Calculated properties

At the DFT-HSE06 level, CaAg$_{3}$F$_{6}$ (Cmmm, #65) shows a max abs(m) in Ag atomic spheres of 0.55 μB and a max abs(m) in F atomic spheres of 0.10 μB.
According to DFT-HSE06, LiCaUBr$_{6}$ (P$\bar{3}$1c, #163) has a max abs(m) in U atomic spheres of 2.79 μB.
According to DFT-HSE06, CsCeSn$_{2}$Br$_{8}$ (P$\bar{1}$, #2) has a max abs(m) in Ce atomic spheres of 0.99 μB.
At the DFT-HSE06 level, AgNi3(HPO4)2(PO4) (C2/c) shows a max abs(m) in Ni atomic spheres of 1.76 μB.
Experiment gives LiCrSi2O6 (monoclinic pyroxene, low-temperature, P21/c) an ordered moment of 2.06 μB (powder, for Cr, neutron diffraction). According to DFT-HSE06, high-temperature clinopyroxene LiCrSi$_{2}$O$_{6}$ has a max abs(m) in Cr atomic spheres of 2.42 μB.
According to DFT-HSE06, C$_{20}$H$_{28}$CuNa$_{2}$O$_{26}$ (C2/m, #12) has a max abs(m) in Cu atomic spheres of 0.82 μB.
At the DFT-HSE06 level, InGaVF6 (P312) shows a max abs(m) in V atomic spheres of 2.29 μB.
According to DFT-HSE06, Ti$_{4}$O$_{5}$ (I4/m, #87) has a max abs(m) in Ti atomic spheres of 0.85 μB.
At the DFT-HSE06 level, K$_{2}$VCl$_{4}$F (P4/mmm, #123) shows a max abs(m) in V atomic spheres of 1.54 μB.
At the DFT-HSE06 level, KVO(PO4) (Pna21) shows a max abs(m) in V atomic spheres of 0.76 μB.
At the DFT-HSE06 level, Ra$_{2}$TaMoO$_{6}$ (Fm$\bar{3}$m, #225) shows a max abs(m) in Mo atomic spheres of 1.70 μB.
At the DFT-HSE06 level, Li$_{2}$UNbO$_{6}$ (P2$_{1}$/c, #14) shows a max abs(m) in U atomic spheres of 0.89 μB.